Simulation summary

SnGeSi [P3m1] was studied in PBEsol, where its frequency of the lowest Γ-point optical mode (negative values denote imaginary frequencies) equals 32.71 1/cm.

Hf3Ru2Cu [P4/mmm] was studied in SCAN+rVV10 (remark: doubtful: it includes the strain energy of another functional's geometry), where its E_f equals -0.68 eV per atom.

Within HSE06, SrY2F8 [C2/m] (-1.5% uniaxial strain along [001], other dimensions held) is found to have a calculated minimum direct band gap of 9.502 eV.

Within HSE06, WVTiC3 [P-6] (remark: without LO-TO splitting) is found to have a highest-frequency Γ mode without LO–TO splitting of 684 1/cm.

Within rev-vdW-DF2, TaMoRuPt [Ama2] is found to have a calculated E_gap of 0.00 eV.

Au2AgCoIn2 [P-4m2] was studied in optB88-vdW (remark: not the ground state), where its N(E) within ~0.2 eV of E_F equals 0.632 states/eV per atom, its near-E_F spin polarization equals -39.83 % and its largest local spin magnetic moment μ_spin equals 1.732 μB.

PtIr2Cu3 [P-6m2] was studied in r2SCAN, where its calculated E_gap equals 0.00 eV.

Within r2SCAN, CaPbTi2O6 [Amm2] (remark: doubtful: two programs disagree under PBEsol) is found to have a unit-cell edge length c of 8.894 angstrom.

Rb2ThAu2Te4 [C2/m] was studied in r2SCAN, where its E_f equals -1.04 eV per atom.

Within PET-OMAD-S (machine-learned potential), LuMoO4Br [P-1] (under uniaxial strain of -0.8% in the [001] direction) (remark: without LO-TO splitting) is found to have a highest-frequency Γ mode without LO–TO splitting of 913 1/cm.

ErOF [P4/nmm] was studied in HSE06, where its magnetic moment equals 1.00 μB per atom.

TiMo7 [P4/mmm] (-3% biaxial strain in the (001) plane) was studied in PET-OMat-S (machine-learned potential), where its frequency of the lowest Γ-point optical mode (negative values denote imaginary frequencies) equals 154.2 1/cm.

Within HSE06, TiSe2 [Fd-3m] (remark: without LO-TO splitting) is found to have a highest-frequency Γ mode without LO–TO splitting of 320 1/cm.

Measurements on unstrained TiPd3 (Pm-3m) find a volume of 13.94 Å³/atom (diffraction). Within MEAM (force field), L12 TiPd3 (-2% (001) biaxial strain) is found to have a V/N of 14.8 Å3/atom.

TiNbV2N4 [P3m1] was studied in TPSS, where its V/N equals 11.2 Å3/atom.

Within LDA+SOC, Au2CdI4 [I-42m] (remark: without LO-TO splitting) is found to have a highest-frequency Γ mode without LO–TO splitting of 150 1/cm.

Within r2SCAN, CdScAsSe [R3m] is found to have a theoretical density of 4.530 g/cm³, a mean NN distance of 2.606 angstrom, a cell length a of 4.327 angstrom, a unit-cell edge length c of 21.11 angstrom and an average distance from the Sc site to its 4 nearest neighbors of 2.616 angstrom.

Within PBEsol+SOC, CuCd2Zn3O6 [R3] is found to have a magnetic moment of 0.08 μB per atom.

Within AK13, Cs3AuC4N4 [R3c] is found to have a mean electronic dielectric constant ε_∞ of 2.376, a zero-frequency electronic refractive index (directional average) of 1.541 and a Δn (n_e − n_o) of -0.003.

CsRbCd2P2 [P4mm] was studied in rev-vdW-DF2, where its frequency of the lowest Γ-point optical mode (negative values denote imaginary frequencies) equals 61.19 1/cm.

Sr6SnGeNF [F-43m] was studied in LDA, where its E_f equals -1.26 eV per atom.

Ta2MnVPt4 [Cmmm] was studied in OFR2 (remark: doubtful: it includes the strain energy of another functional's geometry), where its E_f equals -0.61 eV per atom.

Within HSE06, GeC [P4_2/mnm] is found to have a calculated minimum direct band gap of 3.234 eV.

SnGe [P6_3mc] (under uniaxial strain of +1% in the [0001] direction) was studied in r2SCAN, where its N(E) within ~0.2 eV of E_F equals 0.016 states/eV per atom, its E_strain equals 0.884 meV per atom and its uniaxial stress (+ tensile, − compressive) equals 1.174 GPa.

When CaO (lime, Fm-3m) is measured, the bulk modulus is 114.7 GPa (298 K, adiabatic, from single-crystal constants). CaO [P6_3/mmc] was studied in PET-OMAD-S (machine-learned potential), where its B_0 equals 92 GPa.

Hg5Se4Te [R3m] (under uniaxial strain of +1.2% in the [0001] direction) was studied in PBEsol (remark: without LO-TO splitting), where its highest-frequency Γ mode without LO–TO splitting equals 172 1/cm.

BaVZnF6 [P312] was studied in r2SCAN+D3(BJ), where its largest local spin magnetic moment μ_spin equals 2.426 μB.

Within PBEsol, Mn3PdAs [P-4m2] is found to have a magnetic moment of 0.00 μB per atom.

Pt4Pb [I4/m] was studied in TM, where its V/N equals 16.5 Å3/atom.

Experiment gives Mg2PN3 (Cmc21) a band gap of 5.3 eV (powder, N K-edge X-ray emission and absorption spectroscopy). Within M06-2X, Mg2PN3 [Cmc21] is found to have a calculated E_gap of 7.89 eV.

Mg5ZnS2Te4 [P3m1] (-1.2% (0001) biaxial strain) was studied in PET-MAD-S 1.6 (machine-learned potential), where its E_strain equals 2.159 meV per atom and its average in-plane stress (tensile positive) equals -1.006 GPa.

WNbSiN [Pmm2] was studied in PBEsol, where its Poisson's ratio from the Hill-averaged bulk and shear moduli equals 0.333, its polycrystalline longitudinal sound velocity equals 6.097 km/s, its polycrystalline transverse sound velocity equals 3.049 km/s and its Debye temperature Θ_D from the average sound velocity equals 432.7 K.